First-principles data

Within r2SCAN + spin-orbit coupling, K3IrCl6 (P2_1/c, #14) is found to have a r2SCAN gap with the coupling of 2.12 eV.

TlSrF3 (R3c, #161) was studied in r2SCAN + spin-orbit coupling, where its r2SCAN gap with the coupling equals 4.59 eV.

C13H10N2O8 (P-1) was studied in r2SCAN + spin-orbit coupling, where its r2SCAN gap with the coupling equals 3.05 eV.

RbInICl (R3m, #160) was studied in r2SCAN + spin-orbit coupling, where its r2SCAN gap with the coupling equals 2.85 eV.

LiPSe2 (Cc, #9) was studied in r2SCAN + spin-orbit coupling, where its r2SCAN gap with the coupling equals 1.09 eV.

Zn5Se4S (P3m1, #156) was studied in r2SCAN + spin-orbit coupling, where its r2SCAN gap with the coupling equals 1.80 eV. In experiments on ZnS0.2Se0.8 (P63mc), the band gap is 2.84 eV (nanostructure, UV-vis absorption edge).

Li6CaCl8 (Fm-3m, #225) was studied in r2SCAN + spin-orbit coupling, where its r2SCAN gap with the coupling equals 6.83 eV.

Ag2SiTe3 (Cc, #9) was studied in r2SCAN + spin-orbit coupling, where its r2SCAN gap with the coupling equals 0.57 eV.